Simulation summary

[r2SCAN+U] orthorhombic B3BiNiO7 (space group No. 39): root-mean-square displacement of boron atoms along a at 298 K = 0.060 Å, u_rms(B) along b at 298 K = 0.060 Å, rms vibrational amplitude of boron in the c direction at 298 K = 0.062 Å, root-mean-square displacement of oxygen atoms along a at 298 K = 0.062 Å, u_rms(O) along b at 298 K = 0.063 Å, rms vibrational amplitude of oxygen in the c direction at 298 K = 0.070 Å
[DFT (r2SCAN)] trigonal IrLaO6Rh (space group No. 163), 600 K: 50% quantile of the κ_L-weighted phonon frequency distribution for a 100 nm grain size = 70 cm⁻¹, 90% quantile of the κ_L-weighted phonon frequency distribution for a 100 nm grain size = 218 cm⁻¹
[DFT (r2SCAN)] MgZn3S4 (space group I-42m): NN Zn–S separation = 2.34 Å, NN Mg–S separation = 2.43 Å
[DFT (r2SCAN)] Th2Pd2In (space group P4/mbm): axial strain ε_a (%) at a volume strain of 1% = 0.38, Δc/c (%) per 1% ΔV/V = 0.24
[r2SCAN with spin–orbit coupling] monoclinic AlAsIn2Se3 (space group No. 8), n-type carriers: peak thermoelectric power factor per relaxation time at room temperature = 1.8 ×10¹⁰ W/(m K² s), peak thermoelectric power factor per relaxation time at 600 K = 6.5 ×10¹⁰ W/(m K² s), peak thermoelectric power factor per relaxation time at 900 K = 15 ×10¹⁰ W/(m K² s)
[DFT (r2SCAN)] monoclinic CClLaN2 (space group No. 11): volume = 16.1 Å^3/atom; vs expt.: volume = 15.92 Å³/atom (diffraction)
[r2SCAN+U] monoclinic CaMoO3 (space group No. 14): average linear TEC at T = 100 K = 3.1 ppm/K, average linear TEC at T = 200 K = 6.2 ppm/K, average linear TEC at room temperature = 7.6 ppm/K, average linear TEC at T = 400 K = 8.4 ppm/K, average linear TEC at T = 500 K = 8.8 ppm/K, average linear TEC at T = 700 K = 9.2 ppm/K; vs expt.: CaMoO3 (perovskite, Pnma): linear thermal expansion coefficient = 11 10⁻⁶/K (300 to 1273 K, oxygen-deficient, in air, N2 or H2)
[DFT (r2SCAN)] LiO2 (space group Immm): superconducting pairing gap = 0.58 meV, spread in the pairing gap Δ = 210 %, London penetration depth λ_L = 73 nm, coherence length ξ = 79 nm, phonon-enhanced Sommerfeld coefficient = 3.8 mJ/(K² mol of formula units), Fermi-level density of states g(E_F) summed over spin = 0.33 per eV per atom
[HSE06 with spin–orbit coupling] rhombohedral O3PbZr (space group No. 148), n-type carriers: Seebeck coefficient at room temperature and a carrier concentration of 1e+18 cm⁻³ = -683 μV K⁻¹, Seebeck coefficient at room temperature and a carrier concentration of 1e+19 cm⁻³ = -484 μV K⁻¹, Seebeck coefficient at room temperature and a carrier concentration of 1e+20 cm⁻³ = -288 μV K⁻¹, Seebeck coefficient at room temperature and a carrier concentration of 1e+21 cm⁻³ = -106 μV K⁻¹
[DFT (r2SCAN)] SrCuRuO5 (space group C2/c) (remark: has imaginary modes; without LO-TO splitting): maximum zone-center phonon frequency (no LO-TO splitting) = 687 cm⁻¹
[DFT (r2SCAN)] orthorhombic BMn2: one-dimensional r.m.s. amplitude of vibration of manganese atoms at 298 K = 0.053 Å, one-dimensional r.m.s. amplitude of vibration of boron atoms at 298 K = 0.071 Å
[r2SCAN with spin–orbit coupling] trigonal CaCd2P2 (space group No. 164), n-type carriers: Seebeck coefficient at room temperature and a carrier concentration of 1e+18 cm⁻³ = -303 μV K⁻¹, Seebeck coefficient at room temperature and a carrier concentration of 1e+19 cm⁻³ = -162 μV K⁻¹, Seebeck coefficient at room temperature and a carrier concentration of 1e+20 cm⁻³ = -100 μV K⁻¹, Seebeck coefficient at room temperature and a carrier concentration of 1e+21 cm⁻³ = -47 μV K⁻¹